{"compound": "monoclinic digallium triselenide", "method": "hybrid DFT (HSE06)", "formation enthalpy [eV per atom]": -0.70, "experiment": "Ga2Se3 (phase not stated): formation enthalpy -406 kJ/mol (298 K, emf cell)"}
{"compound": "paratellurite (tellurium dioxide)", "method": "DFT (PBE)", "formation enthalpy [eV per atom]": -0.99, "experiment": "formation enthalpy -322.6 kJ/mol (298 K)"}
{"compound": "orthorhombic mercury(II) chloride", "space_group": "Pnma", "method": "vdW-DF2", "lattice parameter a [Å]": 13.029, "b [Å]": 6.251, "lattice parameter c [Å]": 4.473, "experiment": "a = 12.735, b = 5.963, c = 4.325 Å (diffraction, on the paper's own axes)"}
{"compound": "marcasite-type osmium diphosphide", "method": "r2SCAN-L", "theoretical direct band gap [eV]": 0.98}
{"compound": "sphalerite-type cadmium telluride", "method": "revTPSS", "average volume per atom [Å^3/atom]": 35.1, "experiment": "volume 34.01 Å³/atom (diffraction)"}
{"compound": "orthorhombic nickel orthovanadate", "space_group": "Cmce", "method": "PBE+U", "lattice parameter a [Å]": 6.037, "b [Å]": 11.561, "lattice parameter c [Å]": 8.372, "experiment": "a = 5.936, b = 11.42, c = 8.24 Å (on the paper's own axes)"}
{"compound": "half-Heusler ZrNiSn", "space_group": "F-43m", "method": "DFT (LDA)", "shear modulus (isotropic average) [GPa]": 83.8, "isotropic Young's modulus [GPa]": 211, "isotropic Poisson's ratio": 0.257, "second-order elastic constant C11 [GPa]": 276, "second-order elastic constant C12 [GPa]": 79.2, "second-order elastic constant C13 [GPa]": 79.2, "experiment": "shear modulus 85 GPa (half-Heusler, isotropic polycrystal, printed as c44, RUS), Young's modulus 214 GPa (half-Heusler, polycrystal, PECS sintered, RUS), Poisson's ratio 0.249 (half-Heusler, polycrystal, RUS)"}
{"compound": "cubic KTO", "method": "r2SCAN+D3", "second-order elastic constant C33 [GPa]": 473, "second-order elastic constant C44 [GPa]": 108, "second-order elastic constant C66 [GPa]": 108, "experiment": "C44 109 GPa (cubic, single crystal, 298 K)"}
{"compound": "orthorhombic perovskite strontium hafnate", "space_group": "Pnma", "method": "HSEsol", "theoretical direct band gap [eV]": 5.81, "experiment": "SrHfO3 (Pnma): band gap 6.1 eV (film, spectroscopic ellipsometry)"}
{"compound": "beta-disodium disulfide", "space_group": "P63/mmc", "method": "DFT (PBE)", "formation enthalpy [eV per atom]": -0.84, "experiment": "formation enthalpy -398 kJ/mol (powder, 298.15 K, experimental value quoted from the National Bureau of Standards tables)"}
{"compound": "monoclinic RbAuI3", "space_group": "C2/m", "method": "DFT (PBEsol)", "average volume per atom [Å^3/atom]": 39.1, "experiment": "volume 40.85 Å³/atom (295 K, diffraction)"}
{"compound": "ferrite (iron)", "method": "revTPSS", "lattice parameter a [Å]": 2.790, "experiment": "a = 2.87 Å (α)"}